{"compound": "hexagonal Be1 P2 S1 Sc2", "space_group": "P-6m2, #187", "system": "under 6 GPa", "method": "r2SCAN", "change in cell volume [%]": -7.405}
{"compound": "tetragonal Ba2 Nb1 O6 Sn1", "space_group": "P4/mmm, #123", "system": "biaxially strained by +1.6% in the (110) plane, cell otherwise fixed", "method": "PBE", "DOS within ~0.2 eV of EF [states/eV per atom]": 0.106, "ΔE vs. the undeformed cell [meV atom⁻¹]": 5.212, "mean in-plane stress σ∥ (positive = tensile) [GPa]": 3.831}
{"compound": "Fe6CoPt", "space_group": "P4/mmm", "method": "PBE", "remark": "doubtful: it includes the strain energy of another functional's geometry", "ΔHf [eV per atom]": -0.05}
{"compound": "HfVO4", "space_group": "P4/mmm", "system": "at 12 GPa", "method": "revPBE", "DOS within ~0.2 eV of EF [states/eV per atom]": 0.293, "degree of spin polarisation around EF [%]": 100, "maximum local spin moment [μ_B]": 1.050}
{"compound": "Pt3PdFe3", "space_group": "R3", "method": "PET-OMat-S (machine-learned potential)", "incompressibility [GPa]": 179}
{"compound": "monoclinic Al2 As1 Ga4 P5", "space_group": "Cm, #8", "method": "HSE06@PBE", "calculated VBM–CBM gap [eV]": 2.16}
{"compound": "rhombohedral H6 Hf1 Sr1", "space_group": "R-3m, #166", "method": "PBE", "DOS within ~0.2 eV of EF [states/eV per atom]": 0.063}
{"compound": "hexagonal In2 La2 Li1 Zn1", "space_group": "P-6m2, #187", "method": "WC", "DOS within ~0.2 eV of EF [states/eV per atom]": 1.112}
{"compound": "monoclinic Cd3 Ni4 Si3", "space_group": "Pm, #6", "method": "SevenNet-l3i5 (machine-learned potential)", "ΔHf [eV per atom]": -0.28}
{"compound": "hexagonal Hf1 Mo1 Se4", "space_group": "P-6m2, #187", "system": "under 6 GPa", "method": "rev-vdW-DF2", "mean atomic volume [Å3/atom]": 20.3}
{"compound": "tetragonal Ga1 O6 Pb2 Sb1", "space_group": "P4/mmm, #123", "system": "[110] axis strained uniaxially by +2.25%", "method": "HSE06@PBE", "calculated VBM–CBM gap [eV]": 1.72}
{"compound": "orthorhombic ordered AlP0.25As0.75", "space_group": "Amm2, #38", "system": "sheared by +1.8% between the [001] and [010] axes", "method": "GFN1-xTB (tight binding)", "lowest ω_opt(Γ) (< 0 if imaginary) [cm⁻¹]": 47.15}
{"compound": "ordered MoS1.5Se0.5", "system": "2D form", "method": "BLYP", "remark": "doubtful", "ionization potential (IP) [eV]": 5.74}
{"compound": "α-tin(II) oxide", "space_group": "P4/nmm, #129", "system": "biaxially strained by -2.25% in the (001) plane, cell otherwise fixed", "method": "LDA", "calculated VBM–CBM gap [eV]": 0.00, "measured": "unstrained SnO (P4/nmm): band gap = 0.7 eV (indirect, approximate)"}
{"compound": "B2 MnV", "method": "PBEsol", "a [Å]": 2.838, "theoretical density [g cm⁻³]": 7.695, "average nearest-neighbour interatomic distance [Å]": 2.457, "measured": "a = 2.904 Å (powder, X-ray Debye-Scherrer)"}
{"compound": "tetragonal Au1 Pt1", "space_group": "P4/mmm, #123", "method": "PBEsol", "DOS within ~0.2 eV of EF [states/eV per atom]": 0.827, "average electron speed at the Fermi level [10⁵ m/s]": 4.871}